Sn4Te4SSe3 in Cm | LDA | atomic volume: 26.3 Å3/atom
D1a WNi4, -1.2% uniaxial strain along [110] | r²SCAN | atomic volume: 11.3 Å3/atom [measured: unstrained WNi4 (I4/m): volume 11.67 Å³/atom (diffraction)]
Li2PdIn in F-43m | r²SCAN+rVV10 | atomic volume: 15.9 Å3/atom
Sr5CaGeO8 in Immm | PBEsol | atomic volume: 16.0 Å3/atom
In3Ga2P2Sb3 in C2, -1.6% biaxial strain in the (010) plane | HISS | atomic volume: 27.5 Å3/atom
Sr2CaBN3 in P4/mmm | PBEsol | atomic volume: 16.1 Å3/atom
Zr2N in I41/amd, +4.5% biaxial strain in the (001) plane | LDA | atomic volume: 16.5 Å3/atom
Ti6O in P-31m | vdW-DF-C09 | atomic volume: 14.9 Å3/atom [measured: volume 15.43 Å³/atom (diffraction)]
MoVN2 in P-6 | vdW-DF2 | atomic volume: 10.0 Å3/atom
ScInS2 in P63/mmc | r²SCAN | atomic volume: 22.6 Å3/atom
SnSiGe2 in Pm, -1% uniaxial strain along [010] | HSE06 | atomic volume: 24.8 Å3/atom
Ga2Al5As2Sb5 in R3m, +2.4% uniaxial strain along [0001] | Hartree-Fock | atomic volume: 28.9 Å3/atom
TlSrBr3 in R3c | PBEsol | atomic volume: 37.7 Å3/atom
andalusite (Al2SiO5) | PBEsol | atomic volume: 10.8 Å3/atom [measured: volume 10.71 Å³/atom (295 K, diffraction)]
Mg2HfZrN4 in P2/m, +3.6% biaxial strain in the (010) plane | MS1 | atomic volume: 12.0 Å3/atom
TeCl in C2/m | PET-MAD-S 1.6+D3(BJ) (machine-learned potential) | atomic volume: 29.2 Å3/atom
Li5Pt in P-62m | vdW-DF3-opt2 | atomic volume: 15.0 Å3/atom
Hf3ZrCN2 in I4mm | HSE06 | atomic volume: 13.7 Å3/atom
Mg4STe3 in Amm2 | B1WC | atomic volume: 30.0 Å3/atom
hexagonal diamond elemental tin, -0.5% biaxial strain in the (0001) plane | vdW-DF2 | atomic volume: 40.1 Å3/atom [measured: unstrained Sn (I41/amd): volume 27.05 Å³/atom (diffraction)]
ScNi2P2 in P-3m1 | PBEsol | atomic volume: 14.0 Å3/atom
Cd4SSe2Te in R3m | LDA | atomic volume: 22.4 Å3/atom
RbAcSeTe in R3m | BEEF-vdW | atomic volume: 41.2 Å3/atom
MgYAuGa in F-43m | rSCAN | atomic volume: 20.3 Å3/atom